Computed values

Q: What does SevenNet-l3i5 (machine-learned potential) give for Al2YScO6 (R32)?
A: The atomic volume is 10 Å^3/atom.

When unstrained SiO2 (C2221) is measured, the volume is 15.08 Å³/atom (diffraction).
Task: estimate the DFT-PBE result for orthorhombic tridymite (silica) (C2221) (-0.8% axial strain in the [100] direction).
Answer: atomic volume 16 Å^3/atom

Task: estimate the DFT-PBEsol result for NbLaO3 (Pm-3m).
Answer: atomic volume 13 Å^3/atom

Q: What does DFT-PBEsol give for Co4PtRuSi6 (I-42m)?
A: The atomic volume is 13 Å^3/atom.

Task: estimate the DFT-PBEsol result for AlGaIn2O6 (P-6m2) (-0.5% (0001) biaxial strain).
Answer: atomic volume 11 Å^3/atom

Q: What does DFT-PBE give for LiCuMn2O4 (P-1) (-1.2% biaxial strain in the (001) plane)?
A: The atomic volume is 12 Å^3/atom.

Task: estimate the WC result for Cd2STe (P-4m2).
Answer: atomic volume 29 Å^3/atom

When unstrained TiO2 (P42/mnm) is measured, the volume is 10.41 Å³/atom (diffraction).
Q: What does DFT-PBEsol give for rutile titanium dioxide (-1.2% (100) biaxial strain)?
A: The atomic volume is 10 Å^3/atom.

Experiment gives NbC (Fm-3m) a volume of 11.16 Å³/atom (diffraction).
Task: estimate the DFT-r2SCAN result for rock-salt niobium carbide.
Answer: atomic volume 11 Å^3/atom

Q: What does r2SCAN+SOC give for Pb3Si5 (Pmm2)?
A: The atomic volume is 27 Å^3/atom.

Task: estimate the DFT-PBEsol result for Mg4Pb4S7Se (Cm).
Answer: atomic volume 27 Å^3/atom

In the lab, unstrained FeNi (P4/mmm) shows a volume of 11.49 Å³/atom (diffraction).
Task: estimate the MACE-MPA-0 (machine-learned potential) result for FeNi (R-3m) (-0.8% (0001) biaxial strain).
Answer: atomic volume 11 Å^3/atom

Task: estimate the DFT-r2SCAN result for Mo3Nb (R-3m).
Answer: atomic volume 16 Å^3/atom

Task: estimate the PET-OMat-S+D3(BJ) (machine-learned potential) result for MoHfO5 (Pm) (-1.5% (001) biaxial strain).
Answer: atomic volume 13 Å^3/atom

Task: estimate the PBEsol+D3 result for ZnBaSe2 (P3m1) (at a pressure of 1.5 GPa).
Answer: atomic volume 30 Å^3/atom

Task: estimate the DFT-PBEsol result for Mo3Ti3Si5 (Cm).
Answer: atomic volume 17 Å^3/atom